Simulation summary

LDA predicts that Cr3Si-type Nb3Sb (-3.6% biaxial strain in the (001) plane) (remark: without LO-TO splitting) has an ω_max(Γ) of 282 cm^-1. Experiment gives unstrained Nb3Sb (Pm-3n) a highest zone-centre phonon of 257 cm⁻¹ (single crystal, 283 K, Raman scattering).
PBE predicts that Cl1 N1 Pt2 in No. 77 (+1.5% biaxial strain in the (001) plane) (remark: doubtful) has an a of 7.624 Å, a unit cell dimension c of 5.901 Å, a mass per unit volume of 8.513 g/cm3 and a strain perpendicular to the (001) plane of -0.905 %.
LDA gives AgSbPCl in Amm2 (at 1.5 GPa) a density of states N(E) averaged over approximately E_F ± 0.2 eV of 0.194 states/eV per atom.
PBE predicts that Co8 Mo1 Nb1 Ta2 in No. 156 has a density of states N(E) averaged over approximately E_F ± 0.4 eV of 1.499 states/eV per atom, a spin polarization around the Fermi energy of -9.98 % and a largest atomic spin magnetic moment of 0.985 Bohr magnetons.
r²SCAN gives ordered Sn0.25Si0.75O2 in No. 25 a calculated minimum vertical band gap of 3.870 eV.
PBE gives MgSn2SSe2 in P-3m1 a lowest ω_opt(Γ) (< 0 if imaginary) of 44.19 cm^-1.
PBEsol gives a two-dimensional crystal of cadmium iodide (+1% biaxial strain in its plane) an average electron effective mass of 0.46 m_e.
r²SCAN gives BaSrMn2O6 in P-6m2 (+1.2% uniaxial strain along [1-100]) (remark: not the ground state) a cell volume per atom of 13 A^3/atom.
PBE predicts that ordered In0.2Ga0.4Al0.4P in No. 160 (on the lattice of InGa2Al2As5) has an average electron effective mass of 0.06 m_e.
MACE-MPA-0 (machine-learned potential) gives CdZn4SeTe4 in R-3m a formation energy per atom of -0.3 eV atom⁻¹.
r²SCAN+rVV10 predicts that Mo1 S1 Se1 in No. 164 has a cell volume per atom of 19 A^3/atom.
PET-OMat-S (machine-learned potential) gives Cr1 Mo1 N2 in No. 156 (remark: without LO-TO splitting) an ω_max(Γ) of 623 cm^-1.
PBEsol predicts that Al3V3As8 in P-6 has a cell volume per atom of 23 A^3/atom.
PBE gives Ca2 F1 P1 in No. 164 a calculated minimum vertical band gap of 0.612 eV.
PBE+D3(BJ) gives Nb2 S8 Sn1 Zr1 in No. 156 (-1.6% biaxial strain in the (0001) plane) a strain perpendicular to the (0001) plane of 0.702 %.
GFN1-xTB (tight binding) gives Ir1 Ni3 Si4 in No. 6 (-1% biaxial strain in the (100) plane) (remark: doubtful: it relaxed to a cell whose proportions differ from the given one's by over 8%) a ΔE vs. the undeformed cell of 0.987 meV/atom and a mean in-plane stress (negative in compression) of -1.366 GPa.